DFT results

When Sn2S3Se (Cm, monoclinic) is calculated with MS2, the theoretical lowest direct bandgap is 1.514 eV.

When the (110) surface plane of orthorhombic tridymite (silicon dioxide) (C2221, orthorhombic) (4.4 Å film) is calculated with HSE06@PBE, the theoretical lowest direct bandgap is 7.278 eV. In experiments on bulk SiO2 (P42/mnm), the optical gap is 8.75 eV (single crystal, 290 K, optical absorption threshold).

When the (11-20) surface plane of MgHgZn2O4 (P3m1, trigonal) (6.7 Å film) is calculated with r²SCAN, the theoretical lowest direct bandgap is 1.267 eV.

When the (0001) surface plane of hexagonal trisodium antimonide (P63/mmc, hexagonal) (14.2 Å film) is calculated with WC, the theoretical lowest direct bandgap is 0.587 eV. In experiments on Na3Sb (hexagonal, P63/mmc), the band gap is 1.1 eV (n-type photocathode).

We ran HSE06@PBE on the (110) surface plane of SnGeSSe (Pmc21, orthorhombic) (14.6 Å film) and found that its theoretical lowest direct bandgap is 1.584 eV.

When the (0001) surface of corundum-type In2O3 (R-3c) (14.6 Å film) is calculated with PBE, the theoretical lowest direct bandgap is 1.314 eV. Measurements on bulk In2O3 (cubic bixbyite, Ia-3) find a band gap of 2.7 eV (single crystal, photoemission).